{"compound": "rutile WO₂", "space_group": "P4₂/mnm, no. 136", "method": "DFT (r2SCAN)", "formation energy [eV/atom]": -2.02, "experimental value": "WO2 (P21/c): formation enthalpy = -2.037 eV/atom (298.15 K)"}
{"compound": "CrN", "space_group": "I4/mmm, no. 139", "system": "-3% (001) biaxial strain", "method": "DFT-PBEsol", "net magnetic moment [μB/atom]": 0.00}
{"compound": "CuAu-ordered InGaP2", "space_group": "P-4m2", "system": "+1.5% uniaxial strain along [110]", "method": "DFT-PBE", "calculated smallest direct gap [eV]": 0.922, "experimental value": "unstrained Ga0.5In0.5P (alloy, F-43m): band gap = 1.9 eV (298 K, direct, random alloy (disordered Ga/In))"}
{"compound": "Ta₂VC₃", "space_group": "Immm, no. 71", "system": "-2.4% (001) biaxial strain", "method": "DFT (r2SCAN)", "longest distance from V to its first shell of neighbours [Å]": 2.157, "strain normal to the (001) plane [%]": 1.633}
{"compound": "TiSi2O6", "space_group": "C222", "system": "-2% uniaxial strain along [100]", "method": "DFT-PBEsol", "volume [Å³/atom]": 15.6}
{"compound": "LiCrRu2", "space_group": "Fm-3m", "system": "+0.5% biaxial strain in the (001) plane", "method": "WC", "density of states within about 0.2 eV of the Fermi level [states/eV per atom]": 0.821, "mean Fermi velocity [10⁵ m/s]": 3.446}
{"compound": "FePb₂TaO₆", "space_group": "C2/m, no. 12", "method": "DFT-PBEsol", "volume [Å³/atom]": 12.7}
{"compound": "HfZrGe₂O₈", "space_group": "I-4m2, no. 119", "system": "-4.5% (001) biaxial strain", "method": "DFT-PBEsol", "strain normal to the (001) plane [%]": 3.474}
{"compound": "WMoSe₂Te₂", "space_group": "P3m1, no. 156", "system": "+0.75% (0001) biaxial strain", "method": "PET-MAD-S 1.6+D3(BJ) (machine-learned potential)", "energy relative to the unstrained cell [meV/atom]": 1.331, "mean in-plane stress, positive in tension [GPa]": 1.230}
{"compound": "Al4PSb3", "space_group": "Pmm2", "method": "DFT-PBEsol", "mean electron effective mass [m_e]": 0.21}
{"compound": "BiScO3", "space_group": "Pnma", "system": "-1.5% uniaxial strain along [100]", "method": "SevenNet-l3i5 (machine-learned potential)", "volume [Å³/atom]": 13.3, "experimental value": "unstrained BiScO3 (C2): volume = 13.73 Å³/atom (diffraction)"}
{"compound": "Pt2NiCuAl5", "space_group": "P3m1", "method": "DFT-PBEsol", "volume [Å³/atom]": 16.1}